Sc4PdAg2Ga (R-3m) was studied in r2SCAN, where its formation energy equals -0.6 eV per atom.
Zr$_3$SSe$_3$Te$_2$ (No. 156) was studied in HSE06+D3(BJ), where its DOS within ~0.2 eV of E$_F$ equals 0.101 states/eV per atom.
face-centered cubic Rh was studied in HSE06, where its volume per atom equals 13 Å³ per atom. In the lab, it shows a volume of 13.75 Å³/atom (diffraction).
CuCd2GaSe4 (Pmn21) was studied in r2SCAN, where its volume per atom equals 25 Å³ per atom.